rock-salt yttrium monoarsenide, biaxially strained by -4.5% in the (001) plane | DFT-r2SCAN | calculated E_gap 0.00 eV
rhombohedral AgAl3 in R-3m | PET-OMAD-S (machine-learned potential) | arithmetic mean of the Voigt and Reuss shear moduli 35.90 GPa | E_VRH 94.85 GPa | elastic modulus C11 129.2 GPa | elastic modulus C12 57.34 GPa | elastic modulus C13 72.67 GPa | elastic modulus C33 133.7 GPa
tetragonal Sr2ZnN2 in I4/mmm | DFT-PBEsol | arithmetic mean of the Voigt and Reuss shear moduli 37.64 GPa | E_VRH 96.32 GPa | elastic modulus C11 127.5 GPa | elastic modulus C12 35.19 GPa | elastic modulus C13 38.97 GPa | elastic modulus C33 183.7 GPa
cubic boron monoarsenide, biaxially strained by +3% in the (001) plane | DFT-HSE06 | calculated E_gap 1.25 eV; vs measured: unstrained BAs (cubic (zinc blende), F-43m): band gap = 1.82 eV (single crystal, 300 K, UV-visible absorption)